Calculated properties

Crystal & Symmetry & System & Theory & Minimum direct G0W0 band gap (r2SCAN starting point) [eV] & Difference between the direct and fundamental band gaps (G0W0 from r2SCAN) [eV] & observed \\
\hline
SnPb$_{3}$S$_{3}$I$_{2}$ & P3m1, #156 & start: r²SCAN & G₀W₀@r2SCAN & 1.35 & 0.00 & - \\
Ca2CdP2 & Cmc21 & - & G₀W₀@r2SCAN & 2.31 & 0.00 & optical gap 1.98 eV (at an unstated temperature, by optical measurements) \\
CdCN$_{2}$ & R3m, #160 & - & G₀W₀@r2SCAN & 4.14 & 0.45 & - \\
Li2Cd3SiSb4 & I-42m & start: r²SCAN & G₀W₀@r2SCAN & 0.78 & 0.00 & - \\
Hg2Ti2O(PO4)2 & I4/m & start: r²SCAN & G₀W₀@r2SCAN & 3.35 & 0.10 & - \\
orthorhombic ZrCaO$_{3}$ & Pnma, #62 & - & G₀W₀@r2SCAN & 6.27 & 0.00 & - \\
Na$_{3}$YB$_{2}$O$_{6}$ & P2$_{1}$/c, #14 & - & G₀W₀@r2SCAN & 6.97 & 0.00 & - \\
Pb(HCO$_{2}$)$_{2}$ & Imm2, #44 & start: r²SCAN & G₀W₀@r2SCAN & 6.56 & 0.37 & - \\
Ba(ClO2)2 & Imm2 & - & G₀W₀@r2SCAN & 5.12 & 0.00 & - \\
Ga$_{2}$CdO$_{4}$ spinel & - & start: r²SCAN & G₀W₀@r2SCAN & 3.98 & 0.07 & band gap 3.5 eV (powder, diffuse reflectance) \\
RbOH & Cmc2$_{1}$, #36 & - & G₀W₀@r2SCAN & 6.80 & 0.00 & - \\
SnPbSr$_{4}$ & P2$_{1}$/m, #11 & start: r²SCAN & G₀W₀@r2SCAN & 0.71 & 0.00 & - \\
Sc$_{2}$ZnSe$_{4}$ & Pnma, #62 & start: r²SCAN & G₀W₀@r2SCAN & 2.58 & 0.00 & Sc2ZnSe4 (Fd-3m): band gap 1.35 eV (powder, diffuse reflectance) \\
RhPS & Pca2$_{1}$, #29 & - & G₀W₀@r2SCAN & 2.43 & 0.33 & - \\
Cs$_{2}$Te$_{5}$ & C2/m, #12 & start: r²SCAN & G₀W₀@r2SCAN & 1.40 & 0.23 & - \\
Y$_{2}$GeO$_{5}$ & C2/c, #15 & - & G₀W₀@r2SCAN & 6.60 & 0.00 & - \\
Sc$_{2}$Mg$_{9}$O$_{9}$N$_{2}$ & I4/mmm, #139 & - & G₀W₀@r2SCAN & 2.59 & 0.00 & - \\
WNb$_{2}$BaSe$_{6}$ & P$\bar{6}$2m, #189 & start: r²SCAN & G₀W₀@r2SCAN & 1.56 & 0.00 & - \\
InGeTe$_{3}$ & R$\bar{3}$, #148 & start: r²SCAN & G₀W₀@r2SCAN & 1.34 & 0.09 & - \\
Cs₂SSeTe & Cc & start: r²SCAN & G₀W₀@r2SCAN & 2.40 & 0.00 & - \\
AlAgSe$_{2}$ & P$\bar{4}$m2, #115 & start: r²SCAN & G₀W₀@r2SCAN & 2.18 & 0.00 & AlAgSe2 (chalcopyrite, I-42d): band gap 2.55 eV \\
AlLi$_{4}$H$_{3}$O$_{2}$ & R$\bar{3}$m, #166 & start: r²SCAN & G₀W₀@r2SCAN & 6.25 & 0.02 & - \\
CdInGaSe4 & I-4 & - & G₀W₀@r2SCAN & 2.10 & 0.00 & - \\
LuCl$_{3}$ & Cmcm, #63 & start: r²SCAN & G₀W₀@r2SCAN & 6.42 & 0.17 & - \\